{"formula": "ClMnS2Sb", "sg": "Pnma, #62", "xc": "r²SCAN+rVV10", "crystal density [g/cm^3]": 4.22, "E_hull (compound itself excluded from the hull) [meV/atom]": -29, "energy of cohesion [eV per atom]": 3.65}
{"formula": "Cl4Cu2Zn", "sg": "I-42m, #121", "xc": "r²SCAN", "ΔE_f [eV per atom]": -0.91}
{"formula": "α-Bi2Mg3", "sg": "P-3m1, #164", "xc": "GGA-PBE", "K_0 [GPa]": 36, "expt.": "bulk modulus 38.4 GPa (resonant ultrasound spectroscopy)"}
{"formula": "F6Li2MnV", "sg": "R3, #146", "case": "element: V", "xc": "PBEsol+U+V (U and V by linear response)", "E_g (PBEsol+U+V) [eV]": 4.05}
{"formula": "Lu2HgS4", "sg": "Fd-3m", "xc": "r²SCAN", "K_0 [GPa]": 70}
{"formula": "BaLu2ZnO5", "sg": "Pmmn", "xc": "r²SCAN", "ΔE_f [eV per atom]": -3.11}
{"formula": "BiCl2O2Sc", "sg": "P4mm, #99", "xc": "r²SCAN+rVV10", "crystal density [g/cm^3]": 5.75, "E_hull (compound itself excluded from the hull) [meV/atom]": 92, "energy of cohesion [eV per atom]": 4.82}
{"formula": "Ga2Se4Sr", "sg": "I-4, #82", "xc": "rev-vdW-DF2", "calculated energy band gap [eV]": 1.87}
{"formula": "CaPo", "sg": "Fm-3m, #225", "xc": "HSEsol", "calculated minimum direct band gap [eV]": 2.44, "crystal density [g/cm^3]": 6.09, "E_hull (compound itself excluded from the hull) [meV/atom]": -447, "expt.": "density 6.04 g/cm³ (halite type)"}
{"formula": "Mg3Mn2FeGe3", "sg": "Pmmn", "xc": "r²SCAN", "maximum local magnetic moment [μB]": 3.44, "magnetisation μ_0M [T]": 0.21, "absolute value of the spin polarization at E_F [%]": 23, "energy advantage of parallel spin alignment over the best alternative arrangement [meV per magnetic atom]": -78}
{"formula": "BaPt2O3", "sg": "Cmmm", "xc": "HSE", "calculated minimum direct band gap [eV]": 1.96}
{"formula": "Li5NiO4", "sg": "Aea2, #41", "xc": "r²SCAN", "maximum local magnetic moment [μB]": 1.85, "magnetisation μ_0M [T]": 0.00, "energy advantage of parallel spin alignment over the best alternative arrangement [meV per magnetic atom]": -7}
{"formula": "BaO6PaRbZr", "sg": "P4/nmm, #129", "xc": "r²SCAN", "crystal density [g/cm^3]": 6.68, "E_hull (compound itself excluded from the hull) [meV/atom]": 47, "energy of cohesion [eV per atom]": 6.62}
{"formula": "S3Y2", "sg": "Pnma, #62", "xc": "r²SCAN+rVV10", "magnetic moment [Bohr magnetons per atom]": 0.00}
{"formula": "Li4BeTeI4", "sg": "P3m1", "xc": "r²SCAN", "ΔE_f [eV per atom]": -1.14}
{"formula": "PoTe2", "sg": "P-3m1", "xc": "HSE", "calculated minimum direct band gap [eV]": 0.71}
{"formula": "vacancy-ordered double perovskite Cl6Cs2Ti", "xc": "HSEsol", "calculated minimum direct band gap [eV]": 3.66, "crystal density [g/cm^3]": 3.25, "E_hull (compound itself excluded from the hull) [meV/atom]": -68, "expt.": "density 3.28 g/cm³ (298 K)"}
{"formula": "Cs4Ge9", "sg": "I4mm, #107", "xc": "HSE", "calculated minimum direct band gap [eV]": 2.38}
{"formula": "Ge2RuSc2", "sg": "C2/m, #12", "xc": "r²SCAN", "ΔE_f [eV per atom]": -0.83}
{"formula": "ordered CsHgI2.5Br0.5", "sg": "P1, #1", "xc": "HSE", "calculated minimum direct band gap [eV]": 3.05}
{"formula": "CoF5Mg", "sg": "C2/c, #15", "xc": "r²SCAN+U", "calculated energy band gap [eV]": 2.48}
{"formula": "Be4NaP3", "sg": "R-3m, #166", "xc": "GGA-PBE", "crystal density [g/cm^3]": 2.18, "E_hull (compound itself excluded from the hull) [meV/atom]": 2, "energy of cohesion [eV per atom]": 3.66}
{"formula": "ErBrCl2", "sg": "C2", "xc": "vdW-DF3-opt2", "ΔE_f [eV per atom]": -2.25}
{"formula": "LiPb3", "sg": "Pm-3m", "xc": "r²SCAN", "volume [A^3/atom]": 27.9}